We ran HSE on the (010) face of Ga3AlN2As2 in Cm, No. 8 (5.3 Å film) and found that its computed smallest valence-to-conduction band gap at the same k-point is 1.693 eV.
We ran HSE on the (100) surface of BaCu8P4 in P-1 (10.1 Å film) (remark: doubtful: it includes the strain energy of another functional's geometry) and found that its surface energy is 0.91 J/m^2.
When the (001) face of TiPtAu intermetallic in P4/nmm, No. 129 (8.5 Å film) is calculated with AM05, the vacuum work function is 4.76 eV.
When the (100) face of BaGaAl intermetallic in P4/nmm, No. 129 (11.1 Å film) is calculated with GGA-PBEsol, the surface energy is 0.78 J/m^2.
Measurements on Ni3In (P63/mmc) find a Debye temperature of 297 K (single crystal, calorimetric, low-temperature specific heat). We ran PET-OMat-S (machine-learned potential) on Ni3In intermetallic in I4/mmm, No. 139 and found that its elastic stiffness constant C44 is 80.39 GPa, its Hill-averaged Poisson ratio is 0.349, its longitudinal sound velocity v_l (polycrystalline) is 4.928 km s⁻¹, its S-wave velocity of the polycrystalline material is 2.376 km s⁻¹ and its Debye temperature Θ_D from the average sound velocity is 338.4 K.
When V_Ru⁰ in HfCrRuAl intermetallic in F-43m, No. 216 (32-atom cell, from the pure elements) is calculated with PET-OMat-S (machine-learned potential), the E_form is 3.05 eV.
When V_O⁰ (3-fold site) in manganese tungsten oxide in Cmcm, No. 63 (36-atom cell) is calculated with HSE (remark: not the ground state), the maximum host-atom displacement is 0.135 angstrom.
We ran HISS on the (11-20) surface of Sr2NiCu in R3m (6.2 Å film) (remark: doubtful: it includes the strain energy of another functional's geometry) and found that its surface energy is 0.65 J/m^2.